DFT results

Formula & Symmetry & Functional & r2SCAN high-frequency relative permittivity & lab value \\
\hline
AlN & Pm$\bar{3}$n & r²SCAN & 3.60 & AlN (P63mc): electronic permittivity = 4.6 \\
TlHg$_3$O$_2$F$_3$ & P6$_3$mc & r²SCAN & 5.36 & - \\
Ca2SiO4 & Pc & r²SCAN & 2.92 & - \\
Lu$_2$MgTaO$_5$N & P2$_1$ & r²SCAN & 4.60 & - \\
Au$_3$VO$_4$ & P$\bar{3}$m1 & r²SCAN & 5.68 & - \\
MgSe & P-43m & r²SCAN & 3.79 & MgSe (rock salt, Fm-3m): electronic permittivity = 5.9 \\
Y$_2$SbS$_3$ & P$\bar{3}$m1 & r²SCAN & 6.97 & - \\
GaP & - & r²SCAN & 9.37 & electronic permittivity = 9.11 (cubic) \\
Ca3(BO3)2 & R-3c & r²SCAN & 3.01 & - \\
BiOF & P2$_1$3 & r²SCAN & 4.27 & - \\
VO(AsO4) & Pnma & r²SCAN & 4.14 & - \\
K$_3$SrV$_3$O$_3$H$_9$F$_{23}$ & P3 & r²SCAN & 1.87 & - \\
Hg3AsS4Cl & P63mc & r²SCAN & 6.93 & - \\
cristobalite-type BPO$_4$ & I$\bar{4}$ & r²SCAN & 2.53 & electronic permittivity = 2.7 (tetragonal I-4, single crystal, in the basal plane, 300 K, FTIR reflectivity) \\
ordered CsCuTe$_{3.5}$Se$_{0.5}$ & P2$_1$ & r²SCAN & 10.97 & - \\
Ra$_2$Ba$_4$Au$_3$Sb$_3$ & P$\bar{3}$m1 & r²SCAN & 14.76 & - \\